| Crystal | Space group | experiment | Functional | Remark | Normalized volume derivative of the magnetic moment, (V/M)(dM/dV) | K [GPa] |
|---|---|---|---|---|---|---|
| V₂RhPd₃ | Pmm2, orthorhombic | - | r2SCAN meta-GGA | - | 4.27 | 190 |
| vanadium dioxide (VO₂) | P2₁/c, monoclinic | VO2 (monoclinic M1, P21/c): bulk modulus 213 GPa (300 K, high-pressure powder XRD) | r²SCAN+U | - | 0.46 | 196 |
| Y₂Mn₂GeSiC | Cm, monoclinic | - | r2SCAN meta-GGA | - | 1.39 | 96.5 |
| Li(O2)4 | P2/m | - | r²SCAN+rVV10 | - | 0.24 | 19.5 |
| Ni₆InSi | P4/mmm, tetragonal | - | r2SCAN meta-GGA | - | 1.59 | 198 |
| MgNb₃Fe₈ | R3m, rhombohedral | - | r2SCAN meta-GGA | - | 1.32 | 148 |
| V2CrCo | P4/mmm | - | r2SCAN meta-GGA | - | 7.56 | 178 |
| MnCu₃ | I4/mmm, tetragonal | - | r2SCAN meta-GGA | - | 0.28 | 141 |
| BaLaSi | Pnma, orthorhombic | - | r2SCAN meta-GGA | - | 1.39 | 35.2 |
| YMg5 | P4/mmm | - | r2SCAN meta-GGA | - | 1.66 | 40.6 |
| Dy₅Mo₂O₁₂ | C2, monoclinic | - | r²SCAN+U | 4f moments left out | 5.29 | 167 |
| PrCo₂B₂C | I4/mmm, tetragonal | - | r2SCAN meta-GGA | 4f moments left out | 2.34 | 170 |
| CaNi₄Ir₂ | I4/mmm, tetragonal | - | r2SCAN meta-GGA | - | 11.7 | 184 |
| Ba₃Zn₄Si₂ | C2/m, monoclinic | - | r2SCAN meta-GGA | - | 3.18 | 41.3 |
| Ca₂Co₂GeN | Immm, orthorhombic | - | r2SCAN meta-GGA | - | 2.55 | 77.1 |
| Ti2TeS2 | P21/m | - | r2SCAN meta-GGA | - | 1.15 | 46.1 |